We ran HSE06@PBE on the (11-20) face of wurtzite AlSb (8.7 Å film) and found that its theoretical smallest direct gap is 1.820 eV. Experiment gives bulk AlSb (phase not stated) a smallest direct gap of 2.3 eV (298 K, at zone centre).
When the (11-20) surface of Ga3PAs2 in P3m1 (3.9 Å film) is calculated with PBE0@PBE, the theoretical smallest direct gap is 3.240 eV.
We ran HSE06@PBE on the (010) face of monoclinic GaAlSe3 in Cm (3.8 Å film) and found that its theoretical smallest direct gap is 1.811 eV.
When the (110) face of cubic CaCl2 in Fm-3m (4.7 Å film) is calculated with HSEsol, the theoretical smallest direct gap is 5.962 eV. Experimentally, bulk CaCl2 (Pnnm) has a band gap of 10.5 eV (single crystal, XPS and quantum yield).
When the (100) surface of InAlO3 in C2/m (12.8 Å film) is calculated with PBE, the theoretical smallest direct gap is 2.455 eV.
When the (100) face of orthorhombic ordered Ga0.5Al0.5As in Pmn2_1 (8.1 Å film) is calculated with LDA, the theoretical smallest direct gap is 1.120 eV.
We ran PBE0@PBE on the (010) face of orthorhombic CsI3 in Pnma (13.6 Å film) and found that its theoretical smallest direct gap is 3.459 eV. Experimentally, bulk CsI3 (Pnma) has a band gap of 1.79 eV (single crystal).
When orthorhombic Ba2PtH6 in Cmce is calculated with HSE06, the theoretical smallest direct gap is 2.609 eV.
When a (001) film of KI (about 10 Å thick, with Rb for the outermost K) is calculated with PBE+D3, the theoretical smallest direct gap is 4.032 eV.
When the (001) face of tetragonal MgH2 (18.0 Å film) is calculated with HSE06, the theoretical smallest direct gap is 4.999 eV.
When trigonal InAl2N3 in P3m1 is calculated with PBE0@PBE, the theoretical smallest direct gap is 2.864 eV.
When trigonal WSSe in P-3m1 is calculated with optB88-vdW, the theoretical smallest direct gap is 1.720 eV. Experiment gives WSSe (alloy, P63/mmc) an optical gap of 1.77 eV (1 layer, micro-photoluminescence peak).
We ran GLLB-SC on an ultrathin sheet of rhombohedral GeBiSbTe4 in R3m (1 layer) and found that its theoretical smallest direct gap is 1.615 eV. In the lab, bulk GeBiSbTe4 (trigonal, R-3m) shows a band gap of 0.2 eV.
We ran HSE06 on the (11-20) face of rhombohedral PbSnSTe in R3m (4.3 Å film) and found that its theoretical smallest direct gap is 1.876 eV.
When an ultrathin sheet of trigonal ZrSSe in P3m1 (3 layers) is calculated with LDA, the theoretical smallest direct gap is 1.045 eV.
We ran HSE06 on the (100) face of tetragonal BaTe3 in P-42_1m (11.9 Å film) and found that its theoretical smallest direct gap is 1.564 eV.